DFT results

- BiGaO$_{3}$ (R3c): GGA-PBEsol enthalpy of formation -1.6 eV/atom
- WCrSb$_{2}$Cl$_{2}$ (P$\bar{6}$m2): PET-OMat-S (machine-learned potential) (remark: doubtful: it includes the strain energy of another functional's geometry) enthalpy of formation -0.2 eV/atom
- HfTa$_{3}$Si$_{4}$ (Pmma): MACE-MPA-0 (machine-learned potential) enthalpy of formation -0.3 eV/atom
- SnCd3S4 (P4/mmm): LDA enthalpy of formation -0.7 eV/atom
- TaNbGe$_{4}$ (P2): revPBE (remark: doubtful: it includes the strain energy of another functional's geometry) enthalpy of formation -0.2 eV/atom
- ZrTiSi$_{2}$ (P2$_{1}$/m): BLYP (remark: doubtful: it includes the strain energy of another functional's geometry) enthalpy of formation -0.6 eV/atom
- Fe$_{3}$Co$_{2}$Ni (P$\bar{3}$m1): vdW-DF-cx (remark: doubtful: it includes the strain energy of another functional's geometry) enthalpy of formation 0.0 eV/atom
- Cu$_{2}$NiSn (Amm2): GGA-PBE (remark: doubtful: it includes the strain energy of another functional's geometry) enthalpy of formation 0.0 eV/atom [experiment: Cu2NiSn (alloy, Fm-3m): formation enthalpy -56.39 kJ/mol (298 K, tin solution drop calorimetry)]
- Pb$_{2}$SSe (R3m): LDA enthalpy of formation -0.3 eV/atom
- Ti$_{2}$NbN$_{3}$ (P$\bar{3}$m1): PET-MAD-S 1.6 (machine-learned potential) enthalpy of formation -1.7 eV/atom
- Sn6Ge3Si (R3m): GGA-PBEsol (remark: doubtful: it includes the strain energy of another functional's geometry) enthalpy of formation 0.1 eV/atom
- La$_{2}$BiAlO$_{6}$ (R$\bar{3}$): GGA-PBEsol (remark: doubtful: it includes the strain energy of another functional's geometry) enthalpy of formation -2.8 eV/atom
- WHf2MoS5Se3 (Pm): r2SCAN+D3(BJ) enthalpy of formation -1.1 eV/atom
- SnZnSeTe (Pm): PET-MAD-S 1.6 (machine-learned potential) (remark: doubtful: it includes the strain energy of another functional's geometry) enthalpy of formation -0.4 eV/atom
- WMoS$_{2}$Se$_{2}$ (P$\bar{3}$m1): rSCAN (remark: doubtful: it includes the strain energy of another functional's geometry) enthalpy of formation -0.8 eV/atom
- rock salt indium nitride (Fm$\bar{3}$m): PET-OMat-S (machine-learned potential) enthalpy of formation 0.2 eV/atom [experiment: InN (P63mc): formation enthalpy -4.8 kcal/mol, or -0.104 eV/atom (298 K)]